First-principles data

We ran HSEsol on La₂Co₂O₃Se₂ in I4/mmm (remark: not the ground state) and found that its largest spin moment on one atom is 2.473 μB. Experiment gives La2Co2O3Se2 (I4/mmm) an ordered moment of 3.5 μB (for Co, at 10 K, by neutron diffraction, on a powder).
When CuCrO2 in C2/m is calculated with LAK, the largest spin moment on one atom is 2.822 μB. Experiment gives CuCrO2 (R-3m) an ordered moment of 2.8 μB (for Cr, give or take 0.2, the largest moment of an elliptical helix, at 5 K, by neutron diffraction, on a single crystal).
When neutral H at an interstitial site (Hᵢ) in rutile-type MnF₂ (simulation box of 24 atoms) is calculated with r2SCAN meta-GGA (remark: doubtful), the largest spin moment on one atom is 4.214 μB.
We ran RPBE on FeAlF5 in Immm and found that its largest spin moment on one atom is 3.563 μB.
We ran DFT (PBEsol) on BaNiF₄ in Cmc2₁ and found that its largest spin moment on one atom is 1.683 μB. Experimentally, it has an ordered moment of 1.96 μB (for Ni, 4.2 K, powder neutron diffraction).
When Sb substituting for W in WMo3Se2Te6 in P3m1 (1 in 4) is calculated with rVV10, the largest spin moment on one atom is 0.096 μB.
When a neutral N-site vacancy (V(N)) (site 7 of 8) in ScB₇N₈ in Cm (simulation box of 48 atoms) is calculated with DFT (PBE), the largest spin moment on one atom is 0.286 μB.
When substitutional I on the S site (I(S)) in MgCo₂S₄ in Fd3̄m (substituted fraction x = 1/16) is calculated with rSCAN, the largest spin moment on one atom is 0.447 μB.
We ran DFT (PBE) on an isolated sheet of CrCl₃ and found that its largest spin moment on one atom is 2.870 μB.
We ran r2SCAN meta-GGA on Sb substituting for S in CsCNS in Pnma (12.5% Sb) (remark: doubtful) and found that its largest spin moment on one atom is 0.104 μB.
We ran DFT-LDA on an isolated sheet of MnBi₂Te₄ in R3̄m (1 layer thick) and found that its largest spin moment on one atom is 4.563 μB.
We ran r2SCAN meta-GGA on CuFeMn₂O₆ in R3 and found that its largest spin moment on one atom is 3.668 μB.
When a neutral In-site vacancy (V(In)) (site 2 of 4) in ordered In₀.₈Al₀.₂As in Cm (simulation box of 30 atoms) is calculated with SCAN, the largest spin moment on one atom is 0.135 μB.
When TiNbO₄ in I4̄m2 is calculated with DFT (PBEsol), the largest spin moment on one atom is 0.350 μB.
When the VNbO₄ (1 0 0) surface in Imm2 (7.9 Å slab) is calculated with r2SCAN meta-GGA, the largest spin moment on one atom is 1.353 μB.
When VMoSTe₃ in P3m1 is calculated with HSEsol, the largest spin moment on one atom is 1.396 μB.
We ran HSEsol on the CuCrS₂ (112̄0) surface in R3m (6.9 Å slab) and found that its largest spin moment on one atom is 3.146 μB.
When a (110) film of HfVO4 (about 7 Å thick ({100} on the underlying tetragonal axes)) is calculated with r2SCAN meta-GGA, the largest spin moment on one atom is 1.299 μB.
We ran HSE03 on NiBr₂ in R3̄m and found that its largest spin moment on one atom is 1.584 μB. Measurements on it find an ordered moment of 2 μB (for Ni).
We ran r2SCAN meta-GGA on neutral antisite Si on the Ir sublattice (Si(Ir)) in IrCo₃Si₄ in R3 (simulation box of 32 atoms) and found that its largest spin moment on one atom is 0.129 μB.
When the rutile MoO₂ (0 0 1) surface (4.7 Å slab) is calculated with DFT (PBEsol) (remark: doubtful), the largest spin moment on one atom is 0.000 μB.
We ran LDA+U on an isolated sheet of FeOCl in Pmmn (1 layer thick) and found that its largest spin moment on one atom is 4.088 μB.
We ran PBE+U on an isolated sheet of SnCrTe₃ and found that its largest spin moment on one atom is 3.439 μB.
We ran PBE+U on WTi₃O₈ in Cmmm and found that its largest spin moment on one atom is 0.627 μB.
When double perovskite Sr₂CuWO₆ is calculated with TPSS, the largest spin moment on one atom is 0.643 μB. Measurements on Sr2CuWO6 (I4/m) find an ordered moment of 0.57 μB (for Cu, at 3 K, by neutron diffraction, on a powder).
We ran AM05 on a neutral Si vacancy in zinc-blende SiGe in F-43m (54-atom cell) and found that its largest spin moment on one atom is 0.003 μB.
We ran PBE+D3(BJ) on an isolated sheet of VSn₂S₆ in C2/m (2 layers thick) and found that its largest spin moment on one atom is 1.020 μB.
We ran DFT (PBEsol) on the InTiF₄ (1 1 0) surface in P4̄3m (7.2 Å slab) and found that its largest spin moment on one atom is 0.777 μB.
When CdCl2-type NiI2 in R-3m is calculated with PBE+D3(BJ) (remark: not the ground state), the largest spin moment on one atom is 1.224 μB. In the lab, NiI2 (R-3m) shows an ordered moment of 1.6 μB (for Ni, 4.2 K, neutron diffraction).
We ran HSE06 hybrid DFT on a neutral Te-site vacancy (V(Te)) (site 4 of 5) in SnGeSb₂Te₅ in Cm (simulation box of 36 atoms) and found that its largest spin moment on one atom is 0.000 μB.
We ran DFT (PBE) on a neutral O vacancy (site 2 of 2) in K3NaCr2O8 in P-3m1 (28-atom cell) (remark: doubtful) and found that its largest spin moment on one atom is 1.099 μB.
We ran vdW-DF-cx on LiCrSSe in R3m and found that its largest spin moment on one atom is 2.924 μB.